First-principles data

| Compound | Space group | Case | expt. | Functional | Result |
|---|---|---|---|---|---|
| BeSe | P42/mnm | -2% uniaxial strain along [001] | unstrained BeSe (sphalerite, F-43m): density = 4.315 g/cm³ | r2SCAN | cell parameter a 6.306 Å; unit-cell edge length c 3.596 Å; crystallographic density Dx 4.087 g/cm³; mean nearest-neighbor separation 2.197 Å; minimum distance from Se to its nearest neighbors 2.197 Å; distance from selenium to the furthest atom in its first coordination sphere 2.264 Å |
| wurtzite boron phosphide | P63mc | -3% biaxial strain parallel to (0001) | unstrained BP (sphalerite, F-43m): density = 2.97 g/cm³ (theoretical (X-ray) density) | r2SCAN | cell parameter a 3.092 Å; unit-cell edge length c 5.306 Å; crystallographic density Dx 3.159 g/cm³; mean nearest-neighbor separation 1.912 Å; minimum distance from B to its nearest neighbors 1.912 Å; distance from boron to the furthest atom in its first coordination sphere 1.969 Å |
| Mg3 Ni1 Pd2 | P4/mmm | - | - | r2SCAN | cell parameter a 3.040 Å; unit-cell edge length c 9.757 Å; crystallographic density Dx 6.342 g/cm³; mean nearest-neighbor separation 2.681 Å; Ni–neighbour distance averaged over the 12 closest atoms 2.771 Å |
| Ag2 Ge1 S1 Te2 | Cmc21 | - | - | r2SCAN | cell parameter a 13.21 Å; b 7.401 Å; unit-cell edge length c 6.863 Å; crystallographic density Dx 5.698 g/cm³; mean nearest-neighbor separation 2.471 Å |
| Ge1 Sc2 Se6 Si1 | R3 | -1.5% biaxial strain parallel to (0001) | - | r2SCAN+D3(BJ) | cell parameter a 6.427 Å; unit-cell edge length c 20.10 Å; crystallographic density Dx 4.603 g/cm³; mean nearest-neighbor separation 2.386 Å; minimum distance from Sc to its nearest neighbors 2.708 Å; distance from scandium to the furthest atom in its first coordination sphere 2.745 Å |
| Al4 P3 Sb1 | R3m | - | - | r2SCAN | cell parameter a 3.990 Å; unit-cell edge length c 39.28 Å; crystallographic density Dx 2.968 g/cm³; mean nearest-neighbor separation 2.402 Å |
| Mg1 Rh2 | Fd-3m | - | - | r2SCAN | cell parameter a 7.238 Å; crystallographic density Dx 8.060 g/cm³; mean nearest-neighbor separation 2.706 Å |
| As1 Te2 Tl1 | R3m | - | - | PBEsol | cell parameter a 4.149 Å; unit-cell edge length c 23.86 Å; crystallographic density Dx 7.486 g/cm³; mean nearest-neighbor separation 2.991 Å |
| Cd2 Mg3 S6 Zn1 | P3m1 | - | - | r2SCAN | cell parameter a 4.028 Å; unit-cell edge length c 19.68 Å; crystallographic density Dx 3.335 g/cm³; mean nearest-neighbor separation 2.445 Å |
| Cs1 Cu1 O2 | Cmcm | - | a = 5.22, b = 12.19, c = 5.43 Å (diffraction, on the paper's own axes) | r2SCAN | cell parameter a 5.324 Å; b 12.16 Å; unit-cell edge length c 5.418 Å; crystallographic density Dx 4.326 g/cm³; mean nearest-neighbor separation 2.104 Å |
| Ca1 Cu1 Ga1 Pd1 | R3m | - | - | r2SCAN | cell parameter a 4.307 Å; unit-cell edge length c 14.78 Å; crystallographic density Dx 5.870 g/cm³; mean nearest-neighbor separation 2.601 Å |
| As1 Ge4 P3 | I4mm | at p = 9 GPa | - | r2SCAN | cell parameter a 4.943 Å; unit-cell edge length c 11.04 Å; crystallographic density Dx 5.643 g/cm³; mean nearest-neighbor separation 2.354 Å; minimum distance from As to its nearest neighbors 2.418 Å; distance from arsenic to the furthest atom in its first coordination sphere 2.517 Å |
| Ba3 O8 Ta2 | R-3m | - | - | r2SCAN | cell parameter a 6.074 Å; unit-cell edge length c 21.34 Å; crystallographic density Dx 6.590 g/cm³; mean nearest-neighbor separation 2.031 Å |
| In1 La1 Y2 | P4/mmm | - | - | PBEsol | cell parameter a 3.594 Å; unit-cell edge length c 8.992 Å; crystallographic density Dx 6.168 g/cm³; mean nearest-neighbor separation 3.312 Å |
| HfMoSe3Te | P3m1 | - | - | r2SCAN+rVV10 | cell parameter a 3.508 Å; unit-cell edge length c 13.43 Å; crystallographic density Dx 7.414 g/cm³; mean nearest-neighbor separation 2.637 Å |
| Ge3 Se1 Sn1 Te3 | R3m | - | - | PBEsol | cell parameter a 4.168 Å; unit-cell edge length c 41.59 Å; crystallographic density Dx 6.354 g/cm³; mean nearest-neighbor separation 2.867 Å |
| S7 Se1 Ti2 W2 | P3m1 | -1.5% biaxial strain parallel to (0001) | - | r2SCAN+D3(BJ) | cell parameter a 3.205 Å; unit-cell edge length c 24.76 Å; crystallographic density Dx 5.781 g/cm³; mean nearest-neighbor separation 2.410 Å; minimum distance from W to its nearest neighbors 2.412 Å; distance from tungsten to the furthest atom in its first coordination sphere 2.412 Å |
| Ga2 S2 Te1 | Cc | uniaxial strain ∥ [100]: +3% | - | HSE06 | cell parameter a 11.98 Å; b 7.050 Å; unit-cell edge length c 7.519 Å; crystallographic density Dx 4.087 g/cm³; mean nearest-neighbor separation 2.323 Å; minimum distance from S to its nearest neighbors 2.219 Å |
| Cd1 Hg2 S1 Te3 Zn1 | Amm2 | -0.8% biaxial strain parallel to (001) | - | r2SCAN | cell parameter a 4.406 Å; b 8.825 Å; unit-cell edge length c 12.71 Å; crystallographic density Dx 6.675 g/cm³; mean nearest-neighbor separation 2.609 Å; minimum distance from Te to its nearest neighbors 2.611 Å |
| Cr4 Ru1 | I4/m | -2% biaxial strain parallel to (001) | - | r2SCAN | cell parameter a 6.309 Å; unit-cell edge length c 2.902 Å; crystallographic density Dx 8.887 g/cm³; mean nearest-neighbor separation 2.446 Å; minimum distance from Cr to its nearest neighbors 2.426 Å; distance from chromium to the furthest atom in its first coordination sphere 2.930 Å |
| Ge1 Mg3 N1 | Pm-3m | - | - | r2SCAN | cell parameter a 4.237 Å; crystallographic density Dx 3.483 g/cm³; mean nearest-neighbor separation 2.294 Å |
| MgHfSiO5 | Cc | at 4 GPa | - | r2SCAN | cell parameter a 6.889 Å; b 8.243 Å; unit-cell edge length c 7.255 Å; crystallographic density Dx 5.475 g/cm³; mean nearest-neighbor separation 1.753 Å; minimum distance from Mg to its nearest neighbors 1.947 Å |
| As1 La1 S1 Sr1 | R3m | - | - | r2SCAN | cell parameter a 4.356 Å; unit-cell edge length c 21.22 Å; crystallographic density Dx 4.763 g/cm³; mean nearest-neighbor separation 3.039 Å; minimum distance from La to its nearest neighbors 2.995 Å; distance from lanthanum to the furthest atom in its first coordination sphere 3.059 Å |
| Mg1 S6 V2 | C2/m | - | - | PBEsol | cell parameter a 11.59 Å; b 4.163 Å; unit-cell edge length c 8.412 Å; crystallographic density Dx 2.654 g/cm³; mean nearest-neighbor separation 2.186 Å; β (conventional cell) 100.9 deg |